Calculated properties

Compound	Space group	Case	Theory	Remark	Result	observed
zinc-blende Sn$_{0.5}$Ge$_{0.5}$	-	-	HSE	-	density of states within about 0.2 eV of the Fermi energy 0.007 states/eV per atom	-
LuSF	Cmcm	-	r²SCAN	-	V/N 16.0 Å^3/atom	LuSF (R-3m): volume = 18.72 Å³/atom (diffraction)
Y$_{3}$CoAl$_{3}$Si$_{2}$	P-62m	-	r²SCAN	-	300 K lattice-scattering resistivity in the basal plane 38.20 μΩ·cm; phonon-limited electrical resistivity ρ$_{c}$ at room temperature 29.42 μΩ·cm; λ 0.227; mean free path l$_{e}$ of conduction electrons at room temperature 9.586 nm	-
Sc$_{3}$ZrCu$_{2}$	P4/mmm	+1.2% isotropic strain within the (001) plane	r²SCAN	-	V/N 19.5 Å^3/atom	-
stannite CZGeS	I-42m	using the Cu$_{2}$ZnSnS$_{4}$ cell parameters	HSE	-	calculated bandgap energy 1.38 eV	unstrained Cu2ZnGeS4 (stannite, I-42m): band gap = 2.25 eV (300 K, direct)
LaGa$_{2}$Cu$_{3}$O$_{6}$	C2/m	-	vdW-DF-cx	-	hole eff. mass (directional harmonic avg.) 2.388 m0	-
Sr2SeH2	I4/mmm	+6.75% shear strain between [110] and [001]	PBE0	-	calculated E$_{g}$ (direct) 3.990 eV	-
antimony(III) sulfide	P2$_{1}$/c	-0.8% isotropic strain within the (010) plane	rVV10	-	V/N 26.3 Å^3/atom	unstrained Sb2S3 (Pnma): volume = 24.33 Å³/atom (225 K, diffraction)
aluminium antimonide	P4$_{2}$/mnm	uniaxially strained by -1.5% along [110]	GGA-PBEsol	without LO-TO splitting	highest-frequency Γ mode without LO–TO splitting 330 cm⁻¹	unstrained AlSb (F-43m): highest zone-centre phonon = 319 cm⁻¹ (infrared reststrahlen reflectivity)
Hf2TaCN	R3m	-	GGA-PBEsol	-	heat of formation -1.09 eV per atom	-
AgAlSO$_{5}$	C2/c	-	r²SCAN	-	calculated bandgap energy 3.15 eV	-
ordered Hg$_{0.2}$Zn$_{0.8}$Te	I-4m2	-	SevenNet-0 (machine-learned potential)	-	bulk modulus B 41 GPa	-
A15 Ta$_{3}$Au	-	uniaxially strained by +0.5% along [001]	HSE12s	-	calculated bandgap energy 0.00 eV	unstrained Ta3Au (A15, Pm-3n): band gap = 0 eV (a metal, no gap)
WIn$_{2}$SbO$_{8}$	Cmmm	-	vdW-DF-C09	-	V/N 12.8 Å^3/atom	-
Nb$_{2}$Ru$_{5}$Ir	Amm2	-	PET-MAD-S 1.6 (machine-learned potential)	-	G$_{VRH}$ 89.42 GPa; Young's modulus (Voigt–Reuss–Hill average) 237.6 GPa; VRH Poisson's ratio 0.329; polycrystalline longitudinal sound velocity 5.276 km s⁻¹; shear sound speed (polycrystalline) 2.665 km s⁻¹; Debye temperature (elastic) 364.3 K	-
HfAg$_{5}$	P4/mmm	+2% isotropic strain within the (001) plane	GGA-PBEsol	-	lowest Γ-point phonon frequency excluding acoustic modes (imaginary reported as negative) 61.47 cm⁻¹	-